Simulation summary

Formula, Symmetry, Case, experiment, Method, Remark, Result
VNbC2, P4/mmm, -, -, DFT (PBE), -, bulk modulus 296 GPa
TaTi, "Cmmm, No. 65", -, -, DFT (PBEsol), -, calculated density 11.17 g cm⁻³; average nearest-neighbor distance 2.806 Å; unit-cell parameter a 3.233 Å; b-axis length 4.588 Å; cell length c 4.587 Å; shortest interatomic distance involving Ti 2.806 Å
MgCd, "P-6m2, No. 187", -, MgCd (Pmma): volume = 21.31 Å³/atom (diffraction), PW91, -, average volume per atom 22 Å^3/atom
Nb2ZrHfO8, "Pmm2, No. 25", "+2.25% equibiaxial strain in (001), other strain components zero", -, DFT (PBE), -, E_strained − E_unstrained 18.61 meV/atom; ⟨σ∥⟩ (tension positive) 11.82 GPa
Al3BN4, Cm, -, -, DFT (PBE), -, reciprocal of the direction-averaged inverse hole effective mass 0.819 m0
RuCu, P4/mmm, -, -, DFT (PBEsol), -, bulk modulus 239 GPa
MoWSe6, "P4mm, No. 99", -, -, vdW-DF-cx, doubtful: it relaxed to a cell whose proportions differ from the given one's by over 8%, ΔEf 0.2 eV/atom
B2 CdAu, -, +1.6% isotropic strain within the (001) plane, -, PET-MAD-S 1.6 (machine-learned potential), -, E_strained − E_unstrained 0.080 meV/atom; ⟨σ∥⟩ (tension positive) 0.117 GPa
GaTlZnO4, "R3m, No. 160", +1.5% isotropic strain within the (10-10) plane, -, DFT (PBEsol), -, E_strained − E_unstrained 3.204 meV/atom; ⟨σ∥⟩ (tension positive) 2.937 GPa
RuZrPb2O6, "P4/mmm, No. 123", -, -, DFT (LDA), -, calculated band gap 0.0 eV
PbCu2PAs, "P4mm, No. 99", -, -, DFT (PBE), -, average volume per atom 21 Å^3/atom
Sn2Ni3Sb2, "C2/m, No. 12", -, -, PET-OMAD-S (machine-learned potential), -, average volume per atom 18 Å^3/atom
SnMg2GeO6, "Cm, No. 8", -1.6% isotropic strain within the (100) plane, -, DFT (PBEsol), -, calculated band gap 0.4 eV
Sc2AsPO8, "I-4m2, No. 119", -0.75% isotropic strain within the (001) plane, -, DFT (r2SCAN), -, reciprocal of the direction-averaged inverse hole effective mass 2.829 m0; E_strained − E_unstrained 1.315 meV/atom; ⟨σ∥⟩ (tension positive) -2.094 GPa
HgPbSTe, "P4/mmm, No. 123", -, -, PET-MAD-S 1.6 (machine-learned potential), -, average volume per atom 28 Å^3/atom
NbTiBa2O6, "P4/mmm, No. 123", +1% isotropic strain within the (001) plane, -, DFT (PBE), -, unit-cell parameter a 4.117 Å; cell length c 8.094 Å; calculated density 6.191 g cm⁻³; average nearest-neighbor distance 2.198 Å; minimum first-shell coordination distance d_min of Nb 2.023 Å; largest Nb–ligand distance in the first coordination shell 2.058 Å